Computed values

formula; symmetry; system; theory; remark; result; measured
iron tin germanide Fe10SnGe; C2/m, No. 12; on the lattice of Fe10SnPb; r²SCAN; -; magnetic moment per atom 2.2 μB per atom; -
FeCu7 intermetallic; Fm-3m, No. 225; on the lattice of FeIr7; PBEsol; -; magnetic moment per atom 0.4 μB per atom; -
WRuCo intermetallic; P63/mmc, No. 194; -; PBEsol; -; electronic DOS in a window of about ±0.2 eV centered on the Fermi energy 0.585 states/eV per atom; -
Rh2O3(II)-type Fe2O3; Pbcn, No. 60; -; r²SCAN; -; "unit cell dimension a 7.460 Å; b-axis lattice constant 5.101 Å; unit-cell parameter c 5.254 Å; calculated density 5.304 g/cm^3; mean nearest-neighbour distance 1.978 Å; min. Fe–1NN distance 1.977 Å"; Fe2O3 (hematite, R-3c): density = 5.26 g/cm³ (specific gravity)
In7GaAs4Bi4; Pm, No. 6; -0.5% uniaxial strain along [010]; PBEsol; -; "strain energy per atom 0.108 meV atom⁻¹; stress along the uniaxial loading direction (positive for tension) -0.215 GPa"; -
titanium cobalt iridium phosphide Ti4Co3IrP4; P-43m, No. 215; -; evGW0@r²SCAN; -; "onset energy of strong light absorption (abs. coeff. 10/μm) 2.553 eV; R at 589 nm 43.05 %; n at 589 nm 4.817; extinction coefficient κ (λ = 589 nm) 0.010; n at 193 nm 1.822; extinction coefficient κ (λ = 193 nm) 2.038"; -
manganese vanadium gallium sulfide Mn2V3GaS8; R-3m, No. 166; -; MACE-MPA-0 (machine-learned potential); not the ground state; "c44 23.82 GPa; Poisson's ratio (Hill) 0.326; polycrystalline longitudinal sound velocity 5.387 km/s; S-wave velocity of the polycrystalline material 2.735 km/s; elastic Debye temperature θD 343.7 K"; -
Ga4B3N7; R3m, No. 160; -; HSEsol; -; calculated energy gap 4.0 eV; -
NbCo2Sn intermetallic; Fm-3m, No. 225; -; rMGGAC; -; "electronic DOS in a window of about ±0.2 eV centered on the Fermi energy 0.399 states/eV per atom; mean Fermi speed 3.335 10⁵ m/s; spin polarization around the Fermi energy 92.15 %; maximum spin magnetic moment on a single atom 1.520 μB"; -
TiNb11 intermetallic; Cmmm, No. 65; -3% uniaxial strain along [100]; r²SCAN; -; electronic DOS in a window of about ±0.4 eV centered on the Fermi energy 1.378 states/eV per atom; -
platinum telluride PtTe; P63/mmc, No. 194; -; r²SCAN; -; mean atomic volume 22 Å^3/atom; volume = 19.93 Å³/atom (diffraction)
beryllium selenide BeSe2; Pnnm, No. 58; at 6 GPa; PBEsol; -; mean atomic volume 16 Å^3/atom; -
CBrN; Imm2, No. 44; -; HSE06+D3; -; calculated energy gap 6.4 eV; -
stannite ZnAg2GeS4; -; -; HSEsol; -; calculated energy gap 1.6 eV; band gap = 2.5 eV (tetragonal)
tantalum tungsten vanadium selenide TaWV2Se8; Imm2, No. 44; spins ferromagnetic; r²SCAN+D3(BJ); -; magnetic moment per atom 0.2 μB per atom; -
RhGa2Al6 intermetallic; P-62m, No. 189; -; PET-OMat-S (machine-learned potential); -; mean atomic volume 17 Å^3/atom; -